| Formula | Space group | System | measured | Theory | Remark | Theoretical direct band gap [eV] |
|---|---|---|---|---|---|---|
| ScN (scandium nitride) | No. 225 | with the lattice vectors of InN | unstrained ScN (rock-salt, Fm-3m): smallest direct gap 2.1 eV | SCAN | - | 1.481 |
| HfSiO₄ (hafnium silicate) | No. 109 | - | - | PBEsol | - | 3.260 |
| Li₂Nb₄O₁₁ (lithium niobium oxide) | No. 12 | - | - | PBEsol | - | 2.704 |
| TiPtSi (titanium platinum silicide) | No. 216 | - | - | PBEsol | - | 1.741 |
| LaScO₃ (lanthanum scandate) | No. 12 | - | LaScO3 (Pnma): band gap 6.0 eV (onset of optical conductivity) | PBE | - | 3.890 |
| MgLa₂O₄ (magnesium lanthanum oxide) | No. 139 | under biaxial strain of -0.8% in the (001) plane | - | r²SCAN | - | 2.944 |
| Mg₂HgSeTe₂ | No. 119 | with the lattice vectors of HgCd₂SeTe₂ | - | HSE03 | - | 1.144 |
| low quartz (silica) | - | - | SiO2 (P42/mnm): optical gap 8.75 eV (single crystal, 290 K, optical absorption threshold) | HSEsol | - | 7.875 |
| Ge₂InSbTe₅ | No. 8 | under biaxial strain of +4.5% in the (100) plane | - | PBE | - | 0.332 |
| PbGeO2 | P4/nmm | - | - | rVV10 | - | 1.553 |
| Nb2O5 | I4/mmm | at 1.5 GPa | Nb2O5 (orthorhombic, Pbam) at ambient pressure: band gap 3.5 eV | rSCAN | - | 1.393 |
| GeC3O8 | C2 | +1% uniaxial strain along [100] | - | PBEsol | - | 4.193 |
| In₄Te₂SeS | No. 156 | - | - | HSE06@PBE | - | 0.328 |
| W2SSe2Te | Cm | +3.6% shear strain between [001] and [010] | - | rev-vdW-DF2 | - | 1.180 |
| Pb₃SnTi₂O₉ (lead tin titanium oxide) | No. 25 | - | - | r²SCAN | - | 2.513 |
| Rb₂TaNbO₆ (rubidium tantalum niobium oxide) | No. 225 | with the lattice vectors of K₂TaNbO₆ | - | PBE0 | - | 3.826 |
| Cs₂SiF₆ (cesium hexafluorosilicate) | No. 225 | - | - | PBE0@PBE | - | 10.16 |
| rhombohedral potassium hexafluoroarsenate | - | - | - | GW (G0W0 from PBE) | - | 9.681 |
| Bi₂O₂Se (bismuth oxyselenide) | No. 139 | +1.5% uniaxial deformation along [001] | - | HSE06@PBE | - | 2.270 |
| Ba₂ZnN₂ (barium zinc nitride) | No. 139 | under biaxial strain of -2% in the (100) plane | - | PBE0@PBE | - | 1.774 |
| GaBPSb | No. 156 | - | - | PBEsol | - | 0.871 |
| Ga2AlP3 | P3m1 | +2% biaxial strain in the (0001) plane | - | GW (G0W0 from LDA) | - | 2.193 |
| WTe₂ (tungsten ditelluride) | - | nanosheet, +2% in-plane biaxial strain | - | HSE06@PBE | - | 1.382 |
| HgZn3S2Te2 | P3m1 | -1% biaxial strain in the (0001) plane | - | PBEsol+D3 | doubtful: the gap is so narrow that the bands may be crossed or inverted | 0.141 |